DFT results

| crystal | symmetry | system | functional | result | experiment |
|---|---|---|---|---|---|
| CoAlB<sub>2</sub>O<sub>6</sub> | R-3 | temperature: 300 | HSE06 hybrid DFT | HSE06 κ<sub>ph</sub>(300 K) along the crystallographic c axis from the Peierls–Boltzmann equation 39.82 W/m·K | - |
| BeMgS<sub>2</sub> | Pna2<sub>1</sub> | temperature: 300 | HSE06 hybrid DFT | HSE06 κ<sub>ph</sub>(300 K) along the crystallographic c axis from the Peierls–Boltzmann equation 18.14 W/m·K | - |
| Os8Al4Ge3Si6 | C2/c | temperature: 300 | HSE06 hybrid DFT | HSE06 κ<sub>ph</sub>(300 K) along the crystallographic c axis from the Peierls–Boltzmann equation 2.09 W/m·K | - |
| ilmenite-type MgGeO<sub>3</sub> | R-3 | temperature: 300, grain: 20 | HSE06 hybrid DFT | HSE06 κ<sub>ph</sub>(300 K) along the crystallographic c axis from the Peierls–Boltzmann equation 13.97 W/m·K | - |
| tungstenite (WS<sub>2</sub>) | P6<sub>3</sub>/mmc | temperature: 300 | HSE06+D3 | HSE06 κ<sub>ph</sub>(300 K) along the crystallographic c axis from the Peierls–Boltzmann equation 7.91 W/m·K | thermal conductivity = 1.7 W/(m K) (along c, 295 K) |
| Y<sub>2</sub>O<sub>3</sub> | R-3 | temperature: 300 | HSE06 hybrid DFT | HSE06 κ<sub>ph</sub>(300 K) along the crystallographic c axis from the Peierls–Boltzmann equation 10.56 W/m·K | Y2O3 (cubic, Ia-3): thermal conductivity = 13.5 W/(m K) (single crystal, 300 K) |
| Ga<sub>2</sub>Ge<sub>3</sub>O<sub>9</sub> | Cm | temperature: 300 | HSE06 hybrid DFT | HSE06 κ<sub>ph</sub>(300 K) along the crystallographic c axis from the Peierls–Boltzmann equation 15.81 W/m·K | - |
| BeCaO<sub>2</sub> | P3<sub>1</sub>21 | temperature: 300 | HSE06 hybrid DFT | HSE06 κ<sub>ph</sub>(300 K) along the crystallographic c axis from the Peierls–Boltzmann equation 10.15 W/m·K | - |
| ZnGa2GeN4 | Pmn21 | temperature: 300 | HSE06 hybrid DFT | HSE06 κ<sub>ph</sub>(300 K) along the crystallographic c axis from the Peierls–Boltzmann equation 96.50 W/m·K | - |
| Be<sub>3</sub>GeS<sub>5</sub> | C222<sub>1</sub> | temperature: 300, grain: 20 | HSE06 hybrid DFT | HSE06 κ<sub>ph</sub>(300 K) along the crystallographic c axis from the Peierls–Boltzmann equation 25.10 W/m·K | - |
| Be<sub>4</sub>TeO<sub>7</sub> | P6<sub>3</sub>mc | temperature: 300 | HSE06 hybrid DFT | HSE06 κ<sub>ph</sub>(300 K) along the crystallographic c axis from the Peierls–Boltzmann equation 52.17 W/m·K | - |
| AlSbO<sub>4</sub> | Cmmm | temperature: 300 | HSE06 hybrid DFT | HSE06 κ<sub>ph</sub>(300 K) along the crystallographic c axis from the Peierls–Boltzmann equation 58.49 W/m·K | - |
| WY<sub>2</sub>N<sub>4</sub> | Pnma | temperature: 300 | HSE06 hybrid DFT | HSE06 κ<sub>ph</sub>(300 K) along the crystallographic c axis from the Peierls–Boltzmann equation 9.56 W/m·K | - |
| chalcopyrite ZnGeN<sub>2</sub> | - | temperature: 300 | HSE06 hybrid DFT | HSE06 κ<sub>ph</sub>(300 K) along the crystallographic c axis from the Peierls–Boltzmann equation 70.64 W/m·K | - |
| V<sub>2</sub>Be<sub>3</sub>O<sub>8</sub> | R3 | temperature: 300 | HSE06 hybrid DFT | HSE06 κ<sub>ph</sub>(300 K) along the crystallographic c axis from the Peierls–Boltzmann equation 12.76 W/m·K | - |
| AlGe<sub>2</sub>P | Pmm2 | temperature: 300 | HSE06 hybrid DFT | HSE06 κ<sub>ph</sub>(300 K) along the crystallographic c axis from the Peierls–Boltzmann equation 26.32 W/m·K; HSE06 isotope effect P = κ<sub>pure</sub>/κ<sub>nat</sub> − 1 on the lattice thermal conductivity at 300 K 7.7 % | - |